Simulation summary

Formula; Space group; measured; Functional; Calculated band gap [eV]
CdSnAsP; I212121; -; G0W0 with spin-orbit coupling; 0.63
HI; Cmc21; -; HSE06; 4.33
2H-strontium nickelate; -; -; HSE06; 3.04
Li2(NH2)Br; Pm; -; HSE06+D3; 4.93
CuZn2AlS4; I-42m; -; HSE06; 3.09
Rb2PdC2; Pbcn; Rb2PdC2 (P-3m1): optical gap 2.77 eV (at the absorption edge's inflection point, at an unstated temperature, by diffuse reflectance, on a powder); HSE06; 2.64
LiNbO3; Pnma; LiNbO3 (R3c): band gap 4.0 eV (approximate); HSE06; 3.98
Y3InO; Pm-3m; -; r²SCAN; 0.00
BaPb3Cl8; Pm-3m; -; an optimally tuned hybrid with spin-orbit coupling; 4.81
Hg3O2Cl2; P21/c; -; G0W0 with spin-orbit coupling; 1.33
CaBiO2Br; Cmcm; -; an optimally tuned hybrid with spin-orbit coupling; 5.31
ZnInGaO4 (IGZO); R3m; ZnInGaO4 (R-3m): band gap 3.27 eV (powder, optical gap); HSE06; 3.01
AuAlGeSe4; I-4; -; HSE06; 1.95
SbSeBr (antimony selenide bromide); Pnma; band gap 1.84 eV (SbSI type); r2SCAN+rVV10; 1.53
BiInTe; R-3m; -; r2SCAN+rVV10; 0.00
KGa5Sn8O16; I-4; -; HSE06; 3.19
Y3RhSi3; C2/m; -; r2SCAN+rVV10; 0.00
SrPb4Be16Ti4O29; Cm; -; HSE06; 3.25
BeGa2Te4; I-4; -; G0W0 with spin-orbit coupling; 1.63
SrCaCdO3; C2/m; -; HSE06; 3.63
W18BeAl2Si3; Pmmm; -; r²SCAN; 0.00
NaBa2H2I3; I4/mmm; -; HSE06; 3.80
RbSbP2S6; P21; -; HSE06; 3.24
Ca4NiO6; R-3c; -; r²SCAN; 1.79